Calculated properties

Task: estimate the PBEsol+D3(BJ) result for HgZn2SeTe2 (space group P3m1) (remark: without LO-TO splitting).
Answer: highest phonon wavenumber at q = 0 (without LO–TO splitting) 239 cm⁻¹

Q: What does SevenNet-0 (machine-learned potential) give for C4Si3Ta (space group P3m1)?
A: The lowest optical phonon frequency at Γ (imaginary shown as negative) is 94.07 cm⁻¹.

Q: What does LDA give for ordered Mg0.4Zn0.6O (space group Imm2) (biaxially strained by -1% in the (001) plane)?
A: The computed band gap Eg is 1.56 eV.
Measurements on Mg0.4Zn0.6O (alloy, wurtzite, P63mc) find an optical gap of 4.35 eV (film, 298 K, approximate, excitonic absorption edge, barrier layers, optical transmittance).

Task: estimate the PW91 result for O2Sb (space group P42/mnm).
Answer: atomic volume 14.6 A^3/atom
Experiment gives O2Sb (Pna21) a volume of 12.81 Å³/atom (diffraction).

Task: estimate the LDA result for Al8Cu3Ru (space group C222) (biaxially strained by +1% in the (010) plane).
Answer: atomic volume 14.6 A^3/atom

Q: What does LDA (VWN) give for S3SeSnTi (space group P3m1) (biaxially strained by +0.8% in the (0001) plane)?
A: The computed band gap Eg is 0.00 eV.

Q: What does PBE+D3(BJ) give for γ-BrCu (space group F-43m) (+2% [111] uniaxial strain, lateral dimensions fixed)?
A: The computed band gap Eg is 0.91 eV.
As measured, unstrained BrCu (zincblende, F-43m) has a band gap of 3.0 eV (direct, approximate).

Q: What does vdW-DF2 give for Ba2CaWS6 (space group I4/m) (+3% biaxial strain in the (100) plane, other dimensions held)?
A: The E(ε) − E(0) is 17.51 meV per atom and the mean in-plane stress σ∥ (positive = tensile) is 3.204 GPa.